Simulation summary

A neutral Al-on-Ir antisite in B2 IrAl [Pm-3m] (64-atom cell) was studied in PBE (remark: doubtful), where its DOS within ~0.4 eV of EF equals 0.255 states/eV per atom.
Within RPBE+D3, the (110) surface of Rb3BrI2 [P4/mmm] (9.1 Å film) (remark: doubtful: it includes the strain energy of another functional's geometry) is found to have a surface energy per unit area of 0.23 J m⁻².
Within vdW-DF-cx, a rutile HfO₂(001) slab [P4₂/mnm, #136] (19.4 Å thick) is found to have a theoretical min. direct gap of 3.415 eV. In experiments on bulk HfO2 (monoclinic, P21/c), the smallest direct gap is 5.61 eV (powder, 300 K, diffuse reflectance).
an InCl(001) slab [Cmcm, #63] (11.3 Å thick) was studied in r²SCAN, where its surface energy per unit area equals 0.15 J m⁻².
Al₅InAs₃P₃ [P1, #1] was studied in PBE (remark: doubtful: it includes the strain energy of another functional's geometry), where its energy relative to the composition-weighted average of Al₅InP₆ and Al₅InAs₆ in their Cm forms equals 3.363 meV/atom.
A neutral Na vacancy in O3-NaScO₂ [R-3m, #166] (28-atom supercell, referenced to the pure elements) was studied in BLYP (remark: doubtful: it includes the strain energy of another functional's geometry), where its defect formation enthalpy ΔHf equals 3.87 eV.
a CaGa₂(10-10) slab [P6₃/mmc, #194] (15.3 Å thick) was studied in LDA (remark: doubtful: it includes the strain energy of another functional's geometry), where its surface energy per unit area equals 1.61 J m⁻².
Within SevenNet-l3i5+D3(BJ) (machine-learned potential), ordered Hf₀.₅Zr₀.₅O₂ [I4₁/a, #88] is found to have a formation energy from the elements of -3.48 eV/atom.
Within PBE, a neutral W vacancy in ZrWC [P3m1] (27-atom cell, from the pure elements) is found to have a defect formation enthalpy ΔHf of 3.61 eV.
Na₆AsPSe₈ [P-4, #81] was studied in PET-OMAD-S (machine-learned potential), where its atomic volume equals 24.0 A^3/atom.
Within PBEsol, D019 Mg₀.₂₅Cd₀.₇₅ is found to have an atomic volume of 20.5 A^3/atom. Measurements on MgCd3 (P63/mmc) find a volume of 21.22 Å³/atom (diffraction).
Ni₄MnAl₃ [Im-3m, #229] was studied in SevenNet-l3i5 (machine-learned potential) (remark: not the ground state), where its atomic volume equals 12.0 A^3/atom.